According to r2SCAN, rhombohedral K$_2$InTlI$_6$ in R3, rhombohedral has an average volume per atom of 45.7 Å^3/atom.

According to MS-PBEl, rhombohedral Ti$_2$SiN in R$\bar{3}$m, rhombohedral has an average volume per atom of 12.6 Å^3/atom.

At the mBEEF level, trigonal La$_2$ZrN$_3$ in P$\bar{3}$m1, trigonal shows an average volume per atom of 15.6 Å^3/atom.

According to AM05, CuInSn in P63mc has an average volume per atom of 21.1 Å^3/atom.

According to r2SCAN+D3(BJ)-ATM, tetragonal CaSr$_3$S$_4$ in P4/mmm, tetragonal (+3% biaxial strain in the (100) plane) has an average volume per atom of 27.3 Å^3/atom.

At the SG4 level, tetragonal MgHgTe$_2$ in P$\bar{4}$m2, tetragonal shows an average volume per atom of 33.9 Å^3/atom.

At the PET-OMAD-S (machine-learned potential) level, stannite-type Cu$_2$CdSiTe$_4$ shows an average volume per atom of 27.5 Å^3/atom.

According to r2SCAN+D3(BJ)-ATM, orthorhombic Bi$_2$O$_2$S in Pnnm, orthorhombic has an average volume per atom of 17.7 Å^3/atom.

At the MACE-MPA-0 (machine-learned potential) level, hexagonal Y$_3$NiIn$_2$Al$_3$ in P$\bar{6}$2m, hexagonal shows an average volume per atom of 21.8 Å^3/atom.

According to SOGGA, Ti2ZrN3 in I4/mmm has an average volume per atom of 10.2 Å^3/atom.

According to PBEsol, Be4Te3O in Amm2 has an average volume per atom of 18.5 Å^3/atom.

According to HISS, wolframite-type ScNbO$_4$ (-2% uniaxial strain along [001]) has an average volume per atom of 11.4 Å^3/atom.

According to r2SCAN+rVV10, rhombohedral BiFeO$_3$ (-2% biaxial strain in the (10-10) plane) has an average volume per atom of 12.0 Å^3/atom. As measured, unstrained BiFeO3 (R3c) has a volume of 12.36 Å³/atom (296 K, diffraction).

According to r2SCAN, rhombohedral Li$_2$TlAsBr$_6$ in R$\bar{3}$, rhombohedral has an average volume per atom of 31.1 Å^3/atom.

At the HSE06 level, orthorhombic ZrAgInAl in Pmmm, orthorhombic shows an average volume per atom of 19.3 Å^3/atom.

At the vdW-DF-cx level, tetragonal SrAu$_2$ZnGa in I$\bar{4}$m2, tetragonal shows an average volume per atom of 21.1 Å^3/atom.

According to LDA, monoclinic PbCdSTe in Cm, monoclinic has an average volume per atom of 25.6 Å^3/atom.

According to r2SCAN+D3(BJ), SeAt in P-1 has an average volume per atom of 41.9 Å^3/atom.

According to r2SCAN+D3(BJ), trigonal TiSSe in P3m1, trigonal has an average volume per atom of 20.7 Å^3/atom.

According to PBEsol, orthorhombic CoNiCuSn in Pmmm, orthorhombic has an average volume per atom of 12.7 Å^3/atom.

According to rev-vdW-DF2, TiPt2Se6 in P-3m1 (at 6 GPa) has an average volume per atom of 19.7 Å^3/atom.

At the LDA level, rhombohedral Ga$_2$O$_3$ in R$\bar{3}$, rhombohedral shows an average volume per atom of 10.0 Å^3/atom. When Ga2O3 (C2/m) is measured, the volume is 10.44 Å³/atom (273 K, diffraction).

According to PBEsol, orthorhombic CuGaSeTe in I2$_1$2$_1$2$_1$, orthorhombic (+1.6% biaxial strain in the (100) plane) has an average volume per atom of 24.4 Å^3/atom.

At the PET-OMat-S (machine-learned potential) level, SrCu2SiS3Se in P1 shows an average volume per atom of 21.6 Å^3/atom.